Sc$_2$InGaO$_6$ (scandium indium gallium oxide) (R3, rhombohedral) by DFT-PBE (remark: doubtful: it includes the strain energy of another functional's geometry) → enthalpy of formation -2.56 eV atom⁻¹
Br1 Hf1 N1, two-dimensional (2D) nanosheet by HSE06@PBE → E$_{vac}$ − E$_{VBM}$ 6.95 eV
Fe-Pd compound Fe$_3$Pd (P$\bar{6}$m2, hexagonal) by DFT-PBE → net magnetic moment μ 2.11 μB per atom
ordered Ge$_{0.5}$Si$_{0.5}$O$_2$ (C222$_1$, orthorhombic) by DFT-r2SCAN → enthalpy of formation -2.37 eV atom⁻¹
AlN (aluminum nitride) by r2SCAN+D3(BJ)-ATM → wavenumber of the lowest-lying optical phonon at the Brillouin zone centre (negative if imaginary) 249.4 cm⁻¹, average high-frequency dielectric constant 4.190 [experimental value: electronic permittivity 4.6]
Mg$_2$Cd$_3$Sn$_3$O$_8$ (magnesium cadmium tin oxide) (P4mm, tetragonal) by optB88-vdW (remark: doubtful: it includes the strain energy of another functional's geometry) → enthalpy of formation -1.47 eV atom⁻¹
In$_3$AlGa$_2$N$_6$ (indium aluminum gallium nitride) (P31m, trigonal) by DFT-r2SCAN (remark: doubtful: it includes the strain energy of another functional's geometry) → enthalpy of formation -0.46 eV atom⁻¹
In3P2As (P3m1), -1.5% biaxial strain in the (0001) plane by SevenNet-l3i5 (machine-learned potential) → strain energy 4.585 meV/atom, mean in-plane stress σ$_∥$ (positive = tensile) -1.831 GPa
TiSi (titanium silicide) (Cmmm, orthorhombic), under biaxial strain of +1% in the (001) plane by DFT-PBE → electronic density of states near the Fermi level (within about 0.2 eV) 0.585 states/eV per atom, strain energy 1.650 meV/atom, mean in-plane stress σ$_∥$ (positive = tensile) 1.961 GPa
Hf1 N4 Si2 (Pm, monoclinic), -2% [010] uniaxial strain by PET-OMat-S (machine-learned potential) → strain energy 5.021 meV/atom, uniaxial stress (tension positive) -6.842 GPa
C1 Hf2 N2 Ti1 (Imm2, orthorhombic), cell parameters taken from Hf$_2$ZrCN$_2$ by DFT-PBEsol → electronic density of states near the Fermi level (within about 0.2 eV) 0.338 states/eV per atom
As1 B3 N2 (P6$_3$/mmc, hexagonal), cell parameters taken from B$_3$N$_2$P by DFT-HSE06 → calculated E$_{gap}$ 0.25 eV
Ge2 Nb1 O6 Sc1 (Amm2, orthorhombic), under biaxial strain of -1% in the (001) plane by DFT-PBE → calculated E$_{gap}$ 2.93 eV
Mn-Ni-Mg-Ga compound Mn$_2$Ni$_4$MgGa (R$\bar{3}$m, rhombohedral) by MACE-MPA-0 (machine-learned potential) → wavenumber of the lowest-lying optical phonon at the Brillouin zone centre (negative if imaginary) 105.0 cm⁻¹
LaYAl$_2$O$_6$ (lanthanum yttrium aluminum oxide) (P4/mmm, tetragonal) by MACE-MPA-0+D3(BJ) (machine-learned potential) → modulus of rigidity (Hill average) 129.3 GPa, Hill Young's modulus E$_H$ 319.2 GPa, C11 349.3 GPa, C12 128.5 GPa, C13 123.0 GPa, C33 353.6 GPa
ordered Si$_{0.5}$Sn$_{0.5}$ (P6$_3$mc, hexagonal) by DFT-PBEsol → lattice parameter along the a axis 4.225 Å, c-axis length 6.962 Å, crystallographic density D$_x$ 4.529 g/cc, average nearest-neighbor distance ⟨d$_{NN}$⟩ 2.592 Å, minimum first-shell coordination distance d$_{min}$ of Sn 2.592 Å, longest Sn bond length in the first coordination shell 2.606 Å
NbSSe, sheet, +1% biaxial strain in its plane by DFT-PBEsol → electronic density of states near the Fermi level (within about 0.2 eV) 0.910 states/eV per atom, strain energy 2.338 meV/atom, avg. in-plane σ$_{2D}$ (tension > 0) 1.353 N/m
TiSnS4, sheet, on the lattice of ZrSnS4 by DFT-PBE → E$_{vac}$ − E$_{CBM}$ 6.34 eV
MgCd4O5 (R3m) by DFT (LDA) → wavenumber of the lowest-lying optical phonon at the Brillouin zone centre (negative if imaginary) 28.18 cm⁻¹
diamond cubic Si (Fd-3m) by DFT (LDA) → V/N 19.6 Å³ per atom [experimental value: volume 20.02 Å³/atom (diffraction)]
Cl1 Sb1 Ta1 (P3m1, trigonal) by PBE+D3(BJ) → lattice parameter along the a axis 3.150 Å, c-axis length 7.494 Å, crystallographic density D$_x$ 8.720 g/cc, average nearest-neighbor distance ⟨d$_{NN}$⟩ 2.670 Å
AuTlTe2 (I-4m2), -1.5% biaxial strain in the (001) plane by DFT-PBEsol → calculated E$_{gap}$ 0.00 eV
Co4Cu3Al7 (P3m1), -0.8% uniaxial strain along [11-20] by MACE-MPA-0 (machine-learned potential) → strain energy 0.322 meV/atom, uniaxial stress (tension positive) -1.012 GPa
Al8 As4 N1 Sb3 (P3m1, trigonal) by DFT (LDA) → electronic density of states near the Fermi level (within about 0.4 eV) 0.075 states/eV per atom